Compound & Symmetry & System & Functional & Volume [Å^3/atom] & observed \\
\hline
hexagonal zirconium dialuminide (ZrAl2) & P6/mmm & - & LDA & 17 & - \\
cubic VCu3 & Pm-3m & - & MS1 & 13 & - \\
TlCdFBr2 & P21/m & - & r2SCAN+rVV10 & 27 & - \\
Ca3SnSe4 & P4/mmm & -1.6% biaxial strain in the (001) plane & r2SCAN & 26 & - \\
rhombohedral Ag2CaSrCl6 & R3 & - & LDA & 25 & - \\
rhombohedral KTlPb2Br6 & R3 & - & r2SCAN & 39 & - \\
tetragonal CuAuIn4 & P4/mmm & - & HSE06 & 22 & - \\
monoclinic Ga2Al3As5 & Cm & under an applied pressure of 4 GPa & r2SCAN & 22 & - \\
α-plumbous oxide & P4/nmm & - & LDA & 19 & volume = 19.63 Å³/atom (78 K, diffraction) \\
BaSrAsI & R3m & +0.8% biaxial strain in the (11-20) plane & MACE-MPA-0 (machine-learned potential) & 40 & - \\
Hf2ZrAlC4 & Pmmm & - & AM05 & 12 & - \\
trigonal Al6N5As & P31m & - & SevenNet-0+D3(BJ) (machine-learned potential) & 12 & - \\